First-principles data

BiSbSeTe₂ in R3m, 2D sheet, layer count 1 by PBE+D3(BJ) -> mean nearest-neighbour distance 3.010 Å, height difference Δz between the highest and lowest atoms 7.183 Å, unit cell dimension a 4.218 Å
tin hafnium oxide (SnHfO₃) in R-3, 2D sheet, layer count 1 by r2SCAN+rVV10 -> IP 5.9 eV
indium manganese oxide (InMnO₃) in P6₃/mmc by r2SCAN meta-GGA (remark: not the ground state) -> DOS near EF (about ±0.4 eV) 0.097 states/eV per atom, spin polarization ratio near the Fermi energy 94.25 %, max. atomic spin moment ms 3.268 Bohr magnetons; vs experimental value: InMnO3 (P63cm): ordered moment 3.25 μB (for Mn, at 1.5 K, by neutron diffraction, on a powder)
CoNi₄Al₅ intermetallic in P4/m, (110) face, 13.7 Å thick by GGA-PBE -> magnetization M 0.0 μB per atom
1T-S₂Ti in P-3m1, neutral point defect V_S, supercell of 27 atoms, under titanium-rich conditions by SevenNet-0 (machine-learned potential) (remark: doubtful: it includes the strain energy of another functional's geometry) -> formation energy E_f -0.7 eV
BiSb in R3m, (11-20) surface, 8.9 Å film by GGA-PBE (remark: doubtful: it includes the strain energy of another functional's geometry) -> surface formation energy 0.2 J m-2
GeNiPtSi in P2₁/m, (010) face, 5.4 Å thick by PET-OMat-S (machine-learned potential) -> surface formation energy 1.3 J m-2
Ga₈S₄Se₃Te, 2D sheet by HSE06@PBE -> calculated energy gap 2.8 eV
ordered Na₁.₅Li₁.₅Bi in P-6m2, point defect Se_Bi (next to 2 Li and 9 Na), 1 of 6 replaced by revPBE+D3(BJ) (remark: doubtful: it includes the strain energy of another functional's geometry) -> substitutional energy -1.2 eV
NiAs-type PtSb in P6₃/mmc, (10-10) face, 3.7 Å thick by vdW-DF-C09 (remark: doubtful: it includes the strain energy of another functional's geometry) -> surface formation energy 1.0 J m-2
TlGa₃Al₄ intermetallic in R-3m by MACE-MPA-0 (machine-learned potential) -> mean atomic volume 19 Å³/atom
copper gallium aluminum oxide (Cu₂GaAlO₄) in P-3m1, (11-20) face, 5.9 Å thick by GGA-PBE -> IP 4.9 eV